{"formula": "trigonal H6O5Si4", "sg": "P321", "xc": "r2SCAN+D4", "density [g/cm³]": 1.39, "energy above competing phases [meV/atom]": 57}
{"formula": "(110)-oriented cubic Ru2SnZn surface", "sg": "Fm-3m", "xc": "r2SCAN+rVV10", "work function [eV]": 4.6}
{"formula": "trigonal N3Sc2Zr", "sg": "P-3m1", "xc": "r²SCAN", "shear modulus [GPa]": 174, "Young's modulus [GPa]": 416}
{"formula": "Ca12Mg6Sb4As2S9", "sg": "C2/m", "case": "(102) surface", "xc": "r2SCAN+rVV10", "ionization potential [eV]": 3.8}
{"formula": "orthorhombic Ga2GeN4Zn", "sg": "Pmn21", "case": "Li(Zn)", "xc": "the study of a defect (r2SCAN, against HSE06's band edges, with one trapped carrier's self-interaction removed)", "defect's formation energy in mid-gap, under the growth that favours it [eV]": 1.10}
{"formula": "Y3AuO6", "sg": "Cmmm", "case": "(131) surface", "xc": "PBEsol", "surface energy [J/m²]": 1.2}
{"formula": "triclinic B4Bi3Br5", "sg": "P1", "xc": "r2SCAN+rVV10", "density [g/cm³]": 5.55, "energy above competing phases [meV/atom]": 32, "cohesive energy [eV/atom]": 3.77}
{"formula": "(0001)-oriented hexagonal B2O2RbSc2 surface", "sg": "P-6m2", "xc": "r²SCAN", "work function [eV]": 2.6}
{"formula": "monoclinic C5Ti4V2", "sg": "C2/m", "xc": "r²SCAN", "density [g/cm³]": 5.04, "energy above competing phases [meV/atom]": 7, "cohesive energy [eV/atom]": 6.88, "states at Fermi level [per eV per atom]": 0.32}
{"formula": "Rb4Hf5O12", "sg": "P-3", "xc": "r2SCAN+rVV10", "shear modulus [GPa]": 44, "Young's modulus [GPa]": 113}
{"formula": "orthorhombic As4Mn5", "sg": "Cmc21", "xc": "r²SCAN", "volume [Å³ per atom]": 17}
{"formula": "tetragonal Ag2SiSrTe4", "sg": "I-42m", "xc": "r²SCAN", "net magnetic moment [μB per atom]": 0.0}
{"formula": "α-Be3N2", "xc": "HSE06", "computed band gap [eV]": 4.6, "lab value": "Be3N2 (Ia-3): band gap = 3.8 eV (film, ellipsometry)"}
{"formula": "tetragonal P2Ru2Sr", "sg": "I4/mmm", "xc": "r²SCAN", "density [g/cm³]": 6.35, "energy above competing phases [meV/atom]": -221, "cohesive energy [eV/atom]": 5.28, "states at Fermi level [per eV per atom]": 0.31}
{"formula": "Ti2FeCo3GaGe", "sg": "R3m", "case": "(0001) surface", "xc": "r²SCAN", "surface energy [J/m²]": 2.4}
{"formula": "orthorhombic O2Pd", "sg": "Pnnm", "xc": "r2SCAN+rVV10", "mean surface energy of the equilibrium shape [J/m²]": 1.31, "share of the equilibrium shape on its main form of face [%]": 59, "flatness of the equilibrium shape": 2.46, "elongation of the equilibrium shape": 1.15, "sphericity of the equilibrium shape": 0.79, "formation energy of a 5 nm particle [eV per atom]": -0.346}